{"formula": "Ti2W5", "sg": "Fmmm", "xc": "PET-OMAD-S (machine-learned potential)", "G_H [GPa]": 76.14, "Young's modulus E in the Hill approximation [GPa]": 205.3, "Poisson's ratio from the Hill-averaged bulk and shear moduli": 0.348, "polycrystalline longitudinal sound velocity [km s⁻¹]": 4.618, "transverse acoustic velocity v_T in polycrystalline form [km s⁻¹]": 2.227, "Debye temperature (elastic) [K]": 297.8}
{"formula": "orthorhombic CoCu3", "sg": "Pmm2, #25", "xc": "PET-OMat-S (machine-learned potential)", "G_H [GPa]": 57.48, "Young's modulus E in the Hill approximation [GPa]": 153.4, "Poisson's ratio from the Hill-averaged bulk and shear moduli": 0.335, "polycrystalline longitudinal sound velocity [km s⁻¹]": 5.083, "transverse acoustic velocity v_T in polycrystalline form [km s⁻¹]": 2.534, "Debye temperature (elastic) [K]": 374.2}
{"formula": "cubic InN", "experiment": "InN (wurtzite, P63mc): Knoop hardness = 1140 kgf/mm²", "xc": "MACE-MPA-0 (machine-learned potential)", "G_H [GPa]": 46.89, "Young's modulus E in the Hill approximation [GPa]": 123.4, "E − E_WZ [meV per atom]": 24.16, "Poisson's ratio from the Hill-averaged bulk and shear moduli": 0.316, "empirically estimated Vickers hardness [GPa]": 7.080, "polycrystalline longitudinal sound velocity [km s⁻¹]": 5.138}
{"formula": "C", "sg": "Fd-3m", "experiment": "shear modulus = 532.6 GPa (diamond, single crystal, GHz-ultrasonic interferometry), Young's modulus = 1000 GPa (diamond, type IIa), C11 = 1076 GPa (diamond, single crystal, 293 K, ultrasonic), C12 = 125.2 GPa (cubic, 298 K), C44 = 578 GPa (single crystal, 300 K)", "xc": "GGA-PBE", "G_H [GPa]": 518.7, "Young's modulus E in the Hill approximation [GPa]": 1114, "second-order elastic constant C11 [GPa]": 1053, "second-order elastic constant C12 [GPa]": 127.0, "second-order elastic constant C44 [GPa]": 559.6}
{"formula": "cubic MoOs2Al", "sg": "Fm-3m, #225", "xc": "MACE-MPA-0 (machine-learned potential)", "G_H [GPa]": 89.57, "Young's modulus E in the Hill approximation [GPa]": 248.3, "second-order elastic constant C11 [GPa]": 437.5, "second-order elastic constant C12 [GPa]": 327.2, "second-order elastic constant C44 [GPa]": 123.9, "Poisson's ratio from the Hill-averaged bulk and shear moduli": 0.386}
{"formula": "rhombohedral Au2AgSn3", "sg": "R-3c, #167", "xc": "SevenNet-0 (machine-learned potential)", "G_H [GPa]": 5.86, "Young's modulus E in the Hill approximation [GPa]": 17.10, "second-order elastic constant C11 [GPa]": 72.30, "second-order elastic constant C12 [GPa]": 69.37, "second-order elastic constant C13 [GPa]": 60.72, "second-order elastic constant C33 [GPa]": 92.60}
{"formula": "trigonal CoCuSnBi", "sg": "P3m1, #156", "xc": "PET-OMat-S (machine-learned potential)", "G_H [GPa]": 35.00, "Young's modulus E in the Hill approximation [GPa]": 91.69, "second-order elastic constant C11 [GPa]": 121.9, "second-order elastic constant C12 [GPa]": 68.20, "second-order elastic constant C13 [GPa]": 53.27, "second-order elastic constant C33 [GPa]": 130.4}
{"formula": "tetragonal HfZrCu2Si4", "sg": "P4mm, #99", "xc": "PET-OMat-S (machine-learned potential)", "G_H [GPa]": 81.26, "Young's modulus E in the Hill approximation [GPa]": 201.3, "second-order elastic constant C11 [GPa]": 225.8, "second-order elastic constant C12 [GPa]": 104.4, "second-order elastic constant C13 [GPa]": 78.38, "second-order elastic constant C33 [GPa]": 190.0}
{"formula": "Bi4OSe4Te", "sg": "Cm", "xc": "MACE-MPA-0+D3(BJ) (machine-learned potential)", "G_H [GPa]": 12.27, "Young's modulus E in the Hill approximation [GPa]": 31.64}
{"formula": "Li4Fe4As3Bi", "sg": "P4mm", "xc": "MACE-MPA-0 (machine-learned potential)", "G_H [GPa]": 25.35, "Young's modulus E in the Hill approximation [GPa]": 65.11, "second-order elastic constant C11 [GPa]": 92.34, "second-order elastic constant C12 [GPa]": 22.11, "second-order elastic constant C13 [GPa]": 32.32, "second-order elastic constant C33 [GPa]": 96.14}
{"formula": "LiAlS2", "sg": "P3m1", "xc": "GGA-PBEsol", "G_H [GPa]": 17.82, "Young's modulus E in the Hill approximation [GPa]": 47.01, "second-order elastic constant C11 [GPa]": 86.22, "second-order elastic constant C12 [GPa]": 40.75, "second-order elastic constant C13 [GPa]": 22.98}
{"formula": "hexagonal Mn2SeTe", "sg": "P-6m2, #187", "xc": "MACE-MPA-0 (machine-learned potential)", "G_H [GPa]": 24.04, "Young's modulus E in the Hill approximation [GPa]": 61.31, "Poisson's ratio from the Hill-averaged bulk and shear moduli": 0.275, "polycrystalline longitudinal sound velocity [km s⁻¹]": 3.584, "transverse acoustic velocity v_T in polycrystalline form [km s⁻¹]": 1.996, "Debye temperature (elastic) [K]": 237.0}
{"formula": "diamond-cubic Ge", "sg": "Fd-3m", "experiment": "shear modulus = 52 GPa (300 K, sqrt(C44(C11-C12)/2) from single-crystal constants), Young's modulus = 128 GPa, C11 = 128.9 GPa (single crystal, 298 K), C12 = 49.23 GPa, C44 = 67.1 GPa (at room temperature, by ultrasonic waves, on a single crystal), Poisson's ratio = 0.278 (diamond cubic, 125 to 375 K)", "xc": "MACE-MPA-0 (machine-learned potential)", "G_H [GPa]": 42.89, "Young's modulus E in the Hill approximation [GPa]": 107.8, "second-order elastic constant C11 [GPa]": 113.8, "second-order elastic constant C12 [GPa]": 53.97, "second-order elastic constant C44 [GPa]": 54.64, "Poisson's ratio from the Hill-averaged bulk and shear moduli": 0.257}
{"formula": "orthorhombic Ti3MoAl8", "sg": "Imm2, #44", "xc": "PET-OMat-S (machine-learned potential)", "G_H [GPa]": 62.77, "Young's modulus E in the Hill approximation [GPa]": 158.7, "Poisson's ratio from the Hill-averaged bulk and shear moduli": 0.264, "polycrystalline longitudinal sound velocity [km s⁻¹]": 6.995, "transverse acoustic velocity v_T in polycrystalline form [km s⁻¹]": 3.959, "Debye temperature (elastic) [K]": 523.1}
{"formula": "rhombohedral YGaAl2O6", "sg": "R32, #155", "case": "R3 site ordering, fraction of unlike pairs = 75%", "xc": "MACE-MPA-0 (machine-learned potential)", "G_H [GPa]": 80.26, "Young's modulus E in the Hill approximation [GPa]": 210.7, "highest zone-center phonon frequency of the computed cell [cm^-1]": 703.5, "relative energy taking the R3 atomic ordering with 100% unlike-species pairs as zero [meV per atom]": 3.870, "Poisson's ratio from the Hill-averaged bulk and shear moduli": 0.313, "polycrystalline longitudinal sound velocity [km s⁻¹]": 7.750}
{"formula": "triclinic Li2BiAsF12", "sg": "P-1, #2", "xc": "SevenNet-l3i5 (machine-learned potential)", "G_H [GPa]": 12.96, "Young's modulus E in the Hill approximation [GPa]": 30.65, "Poisson's ratio from the Hill-averaged bulk and shear moduli": 0.182, "polycrystalline longitudinal sound velocity [km s⁻¹]": 2.914, "transverse acoustic velocity v_T in polycrystalline form [km s⁻¹]": 1.816, "Debye temperature (elastic) [K]": 247.9}